Calculated properties

Calculations on ZnIn2SnAs4 (I-42m) with r²SCAN+rVV10 yield an atomic volume of 26.5 A^3/atom.
Calculations on trinickel diarsenide (P-4m2, no. 115) with DFT (r2SCAN) yield an atomic volume of 13.7 A^3/atom.
With DFT (r2SCAN), we obtain for BiNdO2Br2 (P4mm, no. 99) an atomic volume of 21.6 A^3/atom.
Calculations on FeSrSbO5 (Pbam, no. 55) with DFT (r2SCAN) yield an atomic volume of 13.2 A^3/atom.
With DFT (r2SCAN), we obtain for Ga3CdTh4 (Imm2, no. 44) an atomic volume of 26.6 A^3/atom.
With r²SCAN+rVV10, we obtain for Sn4CaTe5 (R-3m, no. 166) an atomic volume of 32.0 A^3/atom.
Experimentally, NdSb (Fm-3m) has a volume of 31.54 Å³/atom (diffraction). Calculations on neodymium antimonide (Fm-3m, no. 225) with r²SCAN+rVV10 yield an atomic volume of 32.3 A^3/atom.
Calculations on Bi2BaO4 (C2/m, no. 12) with r²SCAN+rVV10 yield an atomic volume of 18.9 A^3/atom.
Calculations on half-Heusler PdLuSb with DFT (r2SCAN) yield an atomic volume of 22.8 A^3/atom.
Calculations on K2CuSb (Cmcm) with DFT (r2SCAN) yield an atomic volume of 32.5 A^3/atom.
In the lab, LiAsO3 (R-3) shows a volume of 9.48 Å³/atom (diffraction). Calculations on lithium metaarsenate (R3c, no. 161) with DFT (r2SCAN) yield an atomic volume of 8.5 A^3/atom.
Calculations on Al5IrHf (P4/mmm, no. 123) with DFT (r2SCAN) yield an atomic volume of 16.8 A^3/atom.
In experiments on Rb2HgSnTe4 (I-42m), the volume is 35.31 Å³/atom (100 K, diffraction). With hybrid DFT (HSE06), we obtain for Rb2HgSnTe4 (I-42m) an atomic volume of 37.8 A^3/atom.
Experimentally, ZrSi2 (Cmcm) has a volume of 16.79 Å³/atom (diffraction). With DFT (r2SCAN), we obtain for ZrSi2 (Fddd) an atomic volume of 16.6 A^3/atom.
With DFT (r2SCAN), we obtain for Fe2K4O5 (P2_1/c, no. 14) an atomic volume of 16.7 A^3/atom.
In the lab, ThSi2 (P6/mmm) shows a volume of 20.38 Å³/atom (diffraction). With DFT (r2SCAN), we obtain for ThSi2 (P6/mmm) an atomic volume of 20.4 A^3/atom.
Calculations on PaLaS4 (R-3m, no. 166) with DFT (r2SCAN) yield an atomic volume of 24.3 A^3/atom.
Measurements on Sr3GeO (Pnma) find a volume of 25.73 Å³/atom (diffraction). With DFT (r2SCAN), we obtain for Sr3GeO (Pnma, no. 62) an atomic volume of 25.8 A^3/atom.
Calculations on Ti4YCa3O12 (Pm, no. 6) with r²SCAN+rVV10 yield an atomic volume of 11.1 A^3/atom.
Calculations on ZnFeCrO4 (Imma) with DFT (r2SCAN) yield an atomic volume of 10.5 A^3/atom.
Calculations on Sc4SbTe3 (Cmmm, no. 65) with r²SCAN+rVV10 yield an atomic volume of 25.2 A^3/atom.
With DFT (r2SCAN), we obtain for RhY3O6 (R-3, no. 148) an atomic volume of 13.7 A^3/atom.
With DFT (r2SCAN), we obtain for TcV8 (I4/mmm, no. 139) an atomic volume of 13.3 A^3/atom.
With DFT (r2SCAN), we obtain for CaHf3N4 (P63/mmc) an atomic volume of 12.2 A^3/atom.
Measurements on RbSnI3 (Pnma) find a volume of 41.84 Å³/atom (diffraction). With HSE06+D3, we obtain for NH4CdCl3-type rubidium tin iodide an atomic volume of 39.6 A^3/atom.
With r²SCAN+rVV10, we obtain for AlI2Cl5 (Pmn21) an atomic volume of 34.4 A^3/atom.
In experiments on La2Pb4O7 (P-1), the volume is 19.57 Å³/atom (293 K, diffraction). With r²SCAN+rVV10, we obtain for La2Pb4O7 (P-1, no. 2) an atomic volume of 19.4 A^3/atom.
With HSEsol, we obtain for SnAg3Te3 (P2_1/c, no. 14) an atomic volume of 29.8 A^3/atom.
With DFT (r2SCAN), we obtain for AgV2N (P6_3/mmc, no. 194) an atomic volume of 12.4 A^3/atom.
Calculations on Zr2HfO (Pnna, no. 52) with r²SCAN+rVV10 yield an atomic volume of 17.6 A^3/atom.
In the lab, AgAuCl4 (C2/c) shows a volume of 24.88 Å³/atom (diffraction). Calculations on AgAuCl4 (C2/c) with optB86b-vdW yield an atomic volume of 24.2 A^3/atom.
Experimentally, MgIn2S4 (Fd-3m) has a volume of 21.80 Å³/atom (diffraction). With r²SCAN+rVV10, we obtain for magnesium indium sulfide (P4_122, no. 91) an atomic volume of 22.0 A^3/atom.